Calculated properties

When AgHg2GaTe4 in I-42m is calculated with WC, the atomic volume is 32.7 Å3/atom.

We ran SG4 on Cd2Al in Cmmm and found that its DOS near E_F (about ±0.2 eV) is 0.326 states/eV per atom.

We ran PBEsol on AgAlSnTe3S in P1 and found that its formation enthalpy is -0.30 eV per atom.

We ran MACE-MPA-0 (machine-learned potential) on Pt2P3N in P2_1 (remark: without LO-TO splitting) and found that its ω_max(Γ) is 571 1/cm.

When Li2PbF6 in P-31m is calculated with sX-LDA, the calculated minimum vertical band gap is 6.290 eV.

When RbOsF6 in R-3m is calculated with HSE06+SOC, the largest local magnetic moment (spin contribution) is 2.230 Bohr magnetons and the highest atom-resolved orbital moment m_L in absolute value is 0.145 Bohr magnetons.

When GaAl3N4 (alloy, P63mc) is measured, the band gap is 5.2 eV (film, doped, 295 K, photoluminescence). We ran PBEsol on GaAl3N4 in P-4m2 (+1% biaxial strain in the (100) plane) and found that its calculated minimum vertical band gap is 3.141 eV.

When Sr2In2O2Te3 in C2/m is calculated with HSE06, the calculated VBM–CBM gap is 1.17 eV.

We ran MACE-MPA-0 (machine-learned potential) on SnAuAgIn in I-4m2 (remark: without LO-TO splitting) and found that its ω_max(Γ) is 115 1/cm.

When In4Al4SbAs7 in R3m is calculated with AM05 (remark: doubtful: it includes the strain energy of another functional's geometry), the formation enthalpy is -0.24 eV per atom.

In the lab, Ce2O2Te (I4/mmm) shows a volume of 21.57 Å³/atom (diffraction). When Ce2O2Te in P-3m1 is calculated with LDA+U, the atomic volume is 20.8 Å3/atom.

When NbTiFe in Imma is calculated with MACE-MPA-0 (machine-learned potential) (remark: doubtful: it relaxed to a cell whose proportions differ from the given one's by over 8%), the atomic volume is 15.1 Å3/atom.

We ran PBEsol on AlFeO3 in Amm2 (remark: not the ground state) and found that its formation enthalpy is -2.06 eV per atom.

We ran HSE06 on PbZn4Se2Te3 in R3m (same cell size and shape as CdZn4Se2Te3) and found that its calculated VBM–CBM gap is 1.61 eV.

We ran PBEsol on Ga5P4Sb in I-4m2 (same cell size and shape as Ga5As4Sb) (remark: without LO-TO splitting) and found that its ω_max(Γ) is 330 1/cm.

When InGa4N3Sb2 in R3m is calculated with r2SCAN, the lowest zone-centre optic mode frequency (negative when imaginary) is -25.82 1/cm.